compound; symmetry; system; experiment; functional; remark; result
Sn4Ge3C3; Imm2; -; -; PBEsol; -; average volume per atom 20.2 A^3/atom
ordered Ni2Ge0.5Sn0.5; P-6m2; at 2.5 GPa; -; PBEsol; -; average volume per atom 12.3 A^3/atom
arsenopyrite (iron arsenide sulfide); -; -1.5% equibiaxial strain in (100); -; PBE; doubtful; electron effective mass 2.36 m0
Ge13C3; Cm; -; -; PBEsol; -; "volumetric mass density 5.548 g/cm³; mean NN distance 2.171 Å; length of lattice vector a 12.17 Å; b-axis length 7.378 Å; cell length c 8.914 Å; cell angle beta (conventional cell) 132.8 deg"
ScInAl2N4; P3m1; at 4.5 GPa; -; PBEsol; -; computed minimum direct band gap 1.631 eV
Pt3NiAl4; R3; +3% uniaxial strain along [11-20]; -; EAM (force field); -; "energy relative to the unstrained structure -0.768 meV/atom; tension-positive uniaxial stress -0.542 GPa"
AuCo4In3; P-6m2; at 2.5 GPa; -; r2SCAN; -; net spin moment 0.95 μB per atom
cesium hexafluorotitanate(IV); P-3m1; +0.75% equibiaxial strain in (0001); -; PBEsol; -; (0001) out-of-plane strain -0.692 %
TaNbS5; Pm; -; -; PBE; -; avg. 1NN shell distance (S site) 2.419 Å
WMoRh3Al7; P312; -; -; PBE; -; "volumetric mass density 7.209 g/cm³; mean NN distance 2.644 Å; length of lattice vector a 4.949 Å; cell length c 8.444 Å; mean bond length between the Rh site and its 12 nearest neighbours 2.759 Å"
B20 cobalt monogermanide; -; at 8 GPa; -; r2SCAN; -; min. optical phonon freq. at Γ (imag. as negative) 149.8 1/cm
Ca2In3As3; P4mm; uniaxial strain ε = -0.5% along [110]; -; SevenNet-l3i5 (machine-learned potential); -; average volume per atom 25.9 A^3/atom
Li2CuCl3; P-3m1; -; -; PBEsol; -; E_f -1.33 eV/atom
NbWS2Se2; P3m1; -; -; LDA+SOC; -; electronic density of states near the Fermi level (within about 0.2 eV) 0.467 states/eV per atom
hexagonal close-packed platinum; -; -; Pt (Fm-3m): volume = 15.09 Å³/atom (diffraction); AM05; -; average volume per atom 15.0 A^3/atom
Au2BaSnO4; P-3m1; -; -; PBE; -; electronic density of states near the Fermi level (within about 0.2 eV) 0.704 states/eV per atom
BaCaTi2O6; I-42m; -; -; SevenNet-0 (machine-learned potential); -; min. optical phonon freq. at Γ (imag. as negative) -168.7 1/cm
manganous chloride; C2/m; -2% equibiaxial strain in (001); -; rev-vdW-DF2; -; "largest atomic spin magnetic moment 4.386 μB; energy relative to the unstrained structure 4.820 meV/atom; average in-plane stress (tensile positive) -1.579 GPa"
Sn5Ge3Si2; Cm; -0.5% biaxial strain in the (001) plane; -; PET-OMat-S (machine-learned potential); -; "energy relative to the unstrained structure 0.409 meV/atom; average in-plane stress (tensile positive) -0.459 GPa"
CuScO2; R3m; -; CuScO2 (P63/mmc): volume = 12.74 Å³/atom (290 K, diffraction); PBEsol; -; average volume per atom 12.3 A^3/atom
ScTa; P4/mmm; -; -; PBE; -; min. optical phonon freq. at Γ (imag. as negative) 37.68 1/cm
GaAl3S4; I-42m; at 5 GPa; -; rev-vdW-DF2; -; electronic density of states near the Fermi level (within about 0.2 eV) 0.079 states/eV per atom
ScYAlN3; P3m1; -; -; MACE-MPA-0 (machine-learned potential); -; "elastic modulus C44 111.6 GPa; polycrystalline Poisson's ratio ν (Hill average) 0.252; polycrystalline longitudinal elastic wave velocity v_l 8.172 km/s; isotropic aggregate V_S 4.706 km/s; elastic Debye temperature θ_D 688.2 K"
platinum ditelluride; -; sheet; -; PBEsol; -; VBM depth below vacuum 4.76 eV
MnCoNi2; Pmmm; +1.5% axial strain along [010] at fixed cross-section; -; BLYP; -; net spin moment 1.54 μB per atom
Ti3VC2N2; R3m; -; -; GFN1-xTB (tight binding); -; average volume per atom 9.0 A^3/atom
ordered Sc0.75Ga0.25N; Pmmm; -; -; optB88-vdW; doubtful: it includes the strain energy of another functional's geometry; E_f -1.87 eV/atom
divanadium hydride; I41/amd; -2% equibiaxial strain in (001); -; r2SCAN; doubtful; energy relative to the unstrained structure 9.379 meV/atom
wurtzite Si0.5Ge0.5; -; -; Si0.5Ge0.5 (alloy, amorphous): optical gap = 1.43 eV (film, hydrogenated a-Si,Ge:H, about 50 at.% Ge, magnetron sputtered, Tauc plot); PBEsol; -; computed bandgap energy 0.30 eV
boron nitride; Fmm2; -3% axial strain along [010] at fixed cross-section; unstrained BN (hexagonal, AA' stacking, P63/mmc): highest zone-centre phonon = 1366 cm⁻¹ (Raman spectroscopy); LDA; without LO-TO splitting; maximum zone-center phonon frequency (no LO-TO splitting) 1380 1/cm
ordered Mg0.5Zn0.5Te; P3m1; -2.4% equibiaxial strain in (0001); -; PBE+D3; -; average volume per atom 29.8 A^3/atom
Ag2MnSnS4; I-42m; -2% equibiaxial strain in (001); -; revPBE; -; net spin moment 0.62 μB per atom